Simulation summary

Calculations on the (110) surface of Co2CuAl3 [P4/mmm] (10.0 Å film) with HSE06 hybrid DFT yield a near-Fermi-level density of states (DOS, window half-width ≈ 0.2 eV) of 0.244 states/eV per atom, a spin polarization near EF of -16.32 % and a highest spin magnetic moment among all atomic sites of 1.573 μ_B.

Experiment gives undoped BaHfN2 (P4/nmm) a band gap of 2.17 eV (polycrystal, optical absorption edge). Calculations on Ge substituting for N (6-fold site) in BaHfN2 [P4/nmm] (1 in 16) with r2SCAN meta-GGA yield a calculated widest DOS gap near the Fermi level EF of 0.459 eV and a calculated E_gap (HOMO-LUMO) of 0.000 eV.

With DFT (PBEsol), we obtain for B incorporated on the Zn sublattice in Zn2SiO4 phase II (1 in every 12 substituted) (remark: doubtful) a ΔE_sub of 0.97 eV.

Calculations on the (101) surface of Sc2Cu2Bi [P4/mbm] (5.0 Å film) with r2SCAN meta-GGA yield an E_surf of 1.31 J/m².

Calculations on a tetragonal TaHfSi(001) slab [I4/mmm] (film 21.7 angstroms in thickness) with r2SCAN+rVV10 yield an electron work function of 3.30 eV.

Calculations on substitutional scandium on the vanadium site (Sc_V) in monoclinic V2MgO6 [C2/m] (1-in-6 replacement) with r2SCAN meta-GGA (remark: doubtful: the run may have ended in a false, metastable or unconverged electronic or spin state) yield a net spin magnetic moment per cell of 2 μ_B and a highest spin magnetic moment among all atomic sites of 0.940 μ_B.

Calculations on a neutral P-on-Sb antisite (site 3 of 4) in InGa4PSb4 [R3m] (30-atom cell) with r2SCAN meta-GGA yield a near-Fermi-level density of states (DOS, window half-width ≈ 0.4 eV) of 0.053 states/eV per atom.

With DFT (PBEsol), we obtain for substitutional manganese on the iron site (Mn_Fe) in hexagonal Ga3FeNb2 [P63/mmc] (1-in-6 replacement) (remark: doubtful) an a-axis lattice constant of 5.023 Å, a cell length c of 7.903 Å, an average nearest-neighbor distance at the 6-coordinate dopant site of 2.482 Å and a ΔV/V (per-atom volumes) of 0.502 %.

Calculations on a (10-10) film of Ca2MgIn6 (about 11 Å thick (on the ordered crystal's own axes), with Ga for the outermost In) with OFR2 yield an electron work function of 3.38 eV.

With r2SCAN meta-GGA, we obtain for substitutional bismuth on the tin site (Bi_Sn) (site 2 of 4) in trigonal Sn4TaS6Se4 [P3m1] (1-in-12 replacement) a near-Fermi-level density of states (DOS, window half-width ≈ 0.4 eV) of 0.208 states/eV per atom.

With r2SCAN meta-GGA, we obtain for an isolated sheet of tetragonal TiTe [P4/nmm] (2 monolayers) an electron work function of 3.82 eV.

Calculations on substitutional cadmium on the indium site (Cd_In) in orthorhombic GaIn2BSb4 [Pmm2] (1-in-8 replacement) with DFT (PBEsol) yield a ΔE_sub of 0.25 eV.

With DFT-LDA, we obtain for a tetragonal AuPt2Hf(110) slab [P4/mmm] (film 7.3 angstroms in thickness) a near-Fermi-level density of states (DOS, window half-width ≈ 0.2 eV) of 0.416 states/eV per atom.

Calculations on substitutional cadmium on the lithium site (Cd_Li) in rhombohedral Ti2FeLiO6 [R3] (1-in-4 replacement) with SOGGA (remark: not the ground state) yield a net spin magnetic moment per cell of 19 μ_B and a highest spin magnetic moment among all atomic sites of 3.885 μ_B.

With r2SCAN+D3(BJ)-ATM, we obtain for a neutral platinum-on-tantalum antisite (Pt_Ta) in rhombohedral Al3PtTa2 [R-3m] (24-atom supercell, referenced to the pure elements) a defect formation energy of 0.69 eV.

With v2-sregTM, we obtain for tetragonal Mn2Ge [I4/mmm] a total magnetic moment per atom of 1.32 Bohr magnetons per atom.